Computed values

1. Cu3GeSe4 (space group Pmn2_1, no. 31): r²SCAN bulk modulus 71 GPa
2. intermetallic LaHg2 (space group P6/mmm, no. 191): r²SCAN+rVV10 volume 25.8 Å³ per atom [measured: volume = 25.83 Å³/atom (diffraction)]
3. Hg2CdSe2S (space group Cmc21): r²SCAN bulk modulus 53 GPa
4. nickel metaborate (space group C2/c, no. 15): r²SCAN+U bulk modulus 211 GPa